tetragonal AuCsCl₃ perovskite
functional: DFT-r2SCAN
length of lattice vector a: 7.463 Å
lattice constant c: 10.972 Å
experimental value: a = 7.49, c = 10.87 Å (tetragonal perovskite superlattice)

La₅Ge₃ (space group P6₃/mcm)
functional: DFT-r2SCAN
length of lattice vector a: 9.024 Å
lattice constant c: 6.979 Å
experimental value: a = 8.946, c = 6.893 Å (polycrystal, powder X-ray diffraction)

Na₂SO₃ (space group P-3)
functional: DFT (LDA)
length of lattice vector a: 5.361 Å
lattice constant c: 5.910 Å
experimental value: a = 5.44, c = 6.13 Å (G3_2)

V₂CuS₄ (space group Fd-3m)
functional: PBE+D3
length of lattice vector a: 9.696 Å
experimental value: a = 9.824 Å (spinel)

AlB2-type MnB₂ (space group P6/mmm)
functional: revPBE+D3
length of lattice vector a: 2.974 Å
lattice constant c: 2.889 Å
experimental value: a = 3.009, c = 3.037 Å (hexagonal)

CaTe₂O₅ (space group P2₁/c)
functional: PBE0
length of lattice vector a: 9.552 Å
lattice parameter b: 5.805 Å
lattice constant c: 11.062 Å
lattice angle β: 114.27 degrees

C15 Co₂Nb
functional: revPBE+D3
length of lattice vector a: 6.630 Å
experimental value: a = 6.773 Å (C15, 298 K)

hemimorphite (Zn₄Si₂O₇(OH)₂·H₂O)
functional: PBE+D3
length of lattice vector a: 8.458 Å
lattice parameter b: 10.800 Å
lattice constant c: 5.112 Å
experimental value: a = 8.388, b = 10.718, c = 5.131 Å (diffraction, on the paper's own axes)

BaTiSi3O9 (space group P-6c2)
functional: rev-vdW-DF2
length of lattice vector a: 6.665 Å
lattice constant c: 9.842 Å
experimental value: a = 6.61, c = 9.72 Å (benitoite)

orthorhombic perovskite FeSmO₃
functional: LAK
length of lattice vector a: 5.672 Å
lattice parameter b: 7.775 Å
lattice constant c: 5.422 Å
experimental value: a = 5.595, b = 7.707, c = 5.399 Å (powder XRD, on the paper's own axes)

CoSn-type PbRh
functional: vdW-DF2
length of lattice vector a: 5.973 Å
lattice constant c: 4.677 Å
experimental value: a = 5.678, c = 4.428 Å (CoSn type, X-ray diffraction)

CdNa₂Ge₂Se₆ (space group Cc)
functional: RPBE
remark: it relaxed far from the starting structure
length of lattice vector a: 8.686 Å
lattice parameter b: 13.421 Å
lattice constant c: 12.885 Å
lattice angle β: 100.89 degrees

Sr-åkermanite (Sr2MgSi2O7) (space group P-421m)
functional: HSE06+D3
length of lattice vector a: 7.941 Å
lattice constant c: 5.124 Å
experimental value: a = 8.01, c = 5.164 Å (powder X-ray diffraction)

rock-salt EuTe
functional: DFT-HSE06
length of lattice vector a: 6.634 Å
experimental value: a = 6.603 Å (NaCl type)

CsCl-type RuTi
functional: vdW-DF3-opt2
length of lattice vector a: 3.059 Å
experimental value: a = 3.067 Å (B2)

Co4Nb2O9 (space group P-3c1)
functional: r2SCANh
length of lattice vector a: 5.152 Å
lattice constant c: 14.055 Å
experimental value: a = 5.174, c = 14.146 Å (297 K, diffraction)

Zn₂EuP₂ (space group P-3m1)
functional: DFT-r2SCAN
length of lattice vector a: 4.059 Å
lattice constant c: 6.890 Å
experimental value: a = 4.087, c = 7.008 Å (trigonal CaAl2Si2-type, 300 K, powder XRD Rietveld refinement)

orthorhombic Cr₇C₃
functional: DFT-PBE
length of lattice vector a: 4.505 Å
lattice parameter b: 6.898 Å
lattice constant c: 12.075 Å
experimental value: a = 4.526, b = 7.01, c = 12.142 Å (diffraction, on the paper's own axes)

NdPO4 (space group P21/c)
functional: DFT (LDA)
length of lattice vector a: 6.322 Å
lattice parameter b: 6.887 Å
lattice constant c: 8.036 Å
lattice angle β: 126.27 degrees
experimental value: b = 6.956 Å (powder X-ray diffraction, on the paper's own axes)

sulvanite VCu₃S₄
functional: r2SCAN+D4
length of lattice vector a: 5.342 Å
experimental value: a = 5.37 Å (cubic, primitive cell)

PbAlO(BO3) (space group Pnma)
functional: r2SCAN+rVV10
length of lattice vector a: 6.913 Å
lattice parameter b: 5.727 Å
lattice constant c: 8.059 Å
experimental value: a = 6.921, b = 5.713, c = 8.021 Å (295 K, powder neutron diffraction, on the paper's own axes)

spinel Ga₂ZnO₄
functional: DFT-r2SCAN
length of lattice vector a: 8.343 Å
experimental value: a = 8.323 Å (spinel)

Sn₅Ba (space group P6/mmm)
functional: r2SCAN+D4
length of lattice vector a: 5.374 Å
lattice constant c: 7.178 Å
experimental value: a = 5.37, c = 7.097 Å (hexagonal, single crystal, 300 K, single-crystal X-ray diffraction)

Cs2Ag2TiS4 (space group P42/mcm)
functional: MS2
length of lattice vector a: 6.030 Å
lattice constant c: 13.802 Å
experimental value: a = 6.024, c = 13.566 Å (153 K, diffraction)

fluorite-type CoSi₂
functional: r2SCAN+D3
length of lattice vector a: 5.290 Å
experimental value: a = 5.36 Å (fluorite, 298 K)

NbKO₃ (space group Pm-3m)
functional: SCAN
length of lattice vector a: 3.990 Å
experimental value: a = 4.02 Å (perovskite, cubic perovskite cell)

InAgCs₂Cl₆ double perovskite (space group Fm-3m)
functional: r2SCAN+D3
length of lattice vector a: 10.451 Å
experimental value: a = 10.47 Å (cubic double perovskite (elpasolite), 300 K, powder XRD)

TiCoO₃ (space group R-3)
functional: optB88-vdW
length of lattice vector a: 5.053 Å
lattice constant c: 13.916 Å
experimental value: a = 5.066, c = 13.918 Å (ilmenite type, 298 K, X-ray diffraction)

CrCs₂O₄ (space group Pnma)
functional: SCAN
length of lattice vector a: 8.417 Å
lattice parameter b: 6.269 Å
lattice constant c: 11.158 Å
experimental value: a = 8.363, b = 6.226, c = 11.135 Å (diffraction, on the paper's own axes)

LiGaSe2 (space group Pna21)
functional: PBE+D3
length of lattice vector a: 6.843 Å
lattice parameter b: 8.162 Å
lattice constant c: 6.546 Å
experimental value: a = 6.832, b = 8.237, c = 6.535 Å (diffraction, on the paper's own axes)

hexagonal LaBr₃
functional: DFT-PBE
length of lattice vector a: 8.130 Å
lattice constant c: 4.507 Å
experimental value: a = 7.97, c = 4.51 Å (Y(OH)3 type)

CdSb (space group Pbca)
functional: DFT-HSE06
length of lattice vector a: 6.510 Å
lattice parameter b: 8.349 Å
lattice constant c: 8.659 Å
experimental value: a = 6.47 Å (300 K, on the paper's own axes)